Calculated properties

| crystal | space group | system | method | remark | result | expt. |
|---|---|---|---|---|---|---|
| LiCaScF6 | P-6 | - | LDA | - | hole effective mass (harmonic mean over directions) 5.359 m_e | - |
| TeSe<sub>2</sub> | C2, no. 5 | -1.6% uniaxial strain along [010] | rVV10 | doubtful: it relaxed to a cell whose proportions differ from the given one's by over 8% | total energy per atom referenced to zero strain 0.522 meV/atom; uniaxial normal stress (compression negative) -0.381 GPa | - |
| BiIn<sub>4</sub>Cu<sub>2</sub>SbTe<sub>4</sub> | C222, no. 21 | - | PBEsol | without LO-TO splitting | highest optical phonon frequency at Γ 176 cm⁻¹ | - |
| RuNb<sub>5</sub> | Cmmm, no. 65 | - | PET-OMat-S (machine-learned potential) | - | volume 17 Å³/atom | - |
| WLu<sub>6</sub>O<sub>12</sub> | R-3, no. 148 | - | r²SCAN | - | highest phonon frequency at q = 0 for the cell used in the calculation 806.0 cm⁻¹ | - |
| beta-AuTi<sub>3</sub> | Pm-3n, no. 223 | - | HSE06 | - | electronic density of states near the Fermi level (within about 0.2 eV) 0.619 states/eV per atom | - |
| RhSbSe | P2<sub>1</sub>3, no. 198 | at 10 GPa | HSE06 | - | volume 18 Å³/atom | - |
| PbSrLi<sub>2</sub>Sb<sub>2</sub> | P-3m1, no. 164 | - | r2SCAN+D3(BJ) | - | E<sub>f</sub> -0.8 eV atom⁻¹ | - |
| YFrSe<sub>2</sub> | R-3m, no. 166 | - | r²SCAN | - | lowest ω<sub>opt</sub>(Γ) (< 0 if imaginary) 47.48 cm⁻¹ | - |
| RuNb<sub>4</sub> | R-3m, no. 166 | - | HSE06 | - | elastic-constant Debye temperature T<sub>D</sub> 371.9 K | Nb0.8Ru0.2 (alloy, Im-3m): Debye temperature 330 K |
| Ag<sub>5</sub>Ni | Cmmm, no. 65 | +0.75% biaxial strain in the (001) plane | PBEsol | - | electronic density of states near the Fermi level (within about 0.2 eV) 0.385 states/eV per atom; total energy per atom referenced to zero strain 0.499 meV/atom; average in-plane stress (tensile positive) 0.609 GPa | - |
| GaAl<sub>3</sub>In<sub>2</sub>As<sub>4</sub>P<sub>2</sub> | Cm, no. 8 | at 2 GPa | DD-RSH-CAM | - | computed VBM–CBM gap 1.6 eV | - |
| SrBi2O6 | P-31m | - | HSE06 | - | computed VBM–CBM gap 2.7 eV | optical gap 2.0 eV (diffuse reflectance) |
| fergusonite lanthanum niobate | - | - | r2SCAN+D3(BJ)-ATM | - | one-third of the trace of the high-frequency dielectric tensor 4.412; orientationally averaged refractive index in the long-wavelength limit 2.101 | refractive index 2.094 (fergusonite, single crystal, middle principal value) |
| SnCu<sub>4</sub> | I4/m, no. 87 | - | r²SCAN | - | cell length a 5.934 Å; c lattice constant 3.825 Å; density ρ 9.196 g/cc; mean nearest-neighbor separation 2.553 Å; mean interatomic distance between tin and its 12 nearest neighbouring atoms 2.692 Å | - |
| MoW<sub>3</sub>GeSi<sub>7</sub> | P4mm, no. 99 | - | PBEsol | without LO-TO splitting | highest optical phonon frequency at Γ 442 cm⁻¹ | - |
| Sn<sub>5</sub>Si<sub>7</sub> | Cm, no. 8 | - | PET-OMAD-S (machine-learned potential) | - | lowest ω<sub>opt</sub>(Γ) (< 0 if imaginary) 12.94 cm⁻¹ | - |
| Ti6AgGe | P-6m2 | - | PBEsol | - | compression modulus 132 GPa | - |
| MgCuZn | I4mm | - | SCAN+rVV10 | - | volume 14 Å³/atom | - |
| CuRh3Al4 | Pmmm | - | WC | - | electronic density of states near the Fermi level (within about 0.2 eV) 0.392 states/eV per atom | - |
| CoVSi | P-62m, no. 189 | - | SCAN | - | total magnetic moment per atom 0.4 μB/atom | - |
| lithium zirconate | C2/c, no. 15 | - | rev-vdW-DF2 | - | computed VBM–CBM gap 4.6 eV | smallest direct gap 5.5 eV (powder, UV-vis diffuse reflectance) |
| RhIr<sub>2</sub>Ru<sub>3</sub>Mo<sub>2</sub> | Amm2, no. 38 | - | r²SCAN | - | electron-phonon mass enhancement parameter λ 0.271; electron mean free path (EMFP) at 300 K 14.14 nm | - |
| TiMoRu3Ir3 | P4mm | - | PBEsol | - | electronic density of states near the Fermi level (within about 0.2 eV) 0.806 states/eV per atom; Voigt–Reuss–Hill shear modulus 171.7 GPa; Hill-averaged Young's modulus 437.0 GPa; C11 468.9 GPa; C12 253.2 GPa; C13 244.1 GPa | - |
| Ba<sub>2</sub>N<sub>2</sub>H | C2/c, no. 15 | +1% biaxial strain in the (001) plane | PBEsol | - | volume 20 Å³/atom | - |
| TlSbTeO<sub>6</sub> | P312, no. 149 | +2% biaxial strain in the (0001) plane | MACE-MPA-0 (machine-learned potential) | - | total energy per atom referenced to zero strain 9.318 meV/atom; average in-plane stress (tensile positive) 4.220 GPa | - |
| Cu3Au-type Pt<sub>3</sub>V | - | -3% uniaxial strain along [001] | HISS | - | lowest ω<sub>opt</sub>(Γ) (< 0 if imaginary) 121.8 cm⁻¹ | - |
| LT-PtTiGe | - | -1.5% biaxial strain in the (110) plane | r²SCAN | - | volume 17 Å³/atom | - |
| TiPt2SSe5 | P3m1 | - | rVV10 | - | compression modulus 47 GPa | - |
| cubic Rb$_{7}$LiO$_{4}$ | No. 215 | - | PBEsol | - | hole effective mass (harmonic mean over directions) 3.041 m_e; highest phonon frequency at q = 0 for the cell used in the calculation 310.8 cm⁻¹ | - |
| Pb<sub>3</sub>MgSeTe<sub>3</sub> | R3m, no. 160 | - | r²SCAN | - | CBM effective mass 0.43 m_e | - |
| SnLi<sub>2</sub>MgSe<sub>4</sub> | I-4, no. 82 | - | PBEsol | - | hole effective mass (harmonic mean over directions) 0.509 m_e; Voigt–Reuss–Hill shear modulus 11.98 GPa; Hill-averaged Young's modulus 31.97 GPa; C11 40.31 GPa; C12 25.15 GPa; C13 28.89 GPa | - |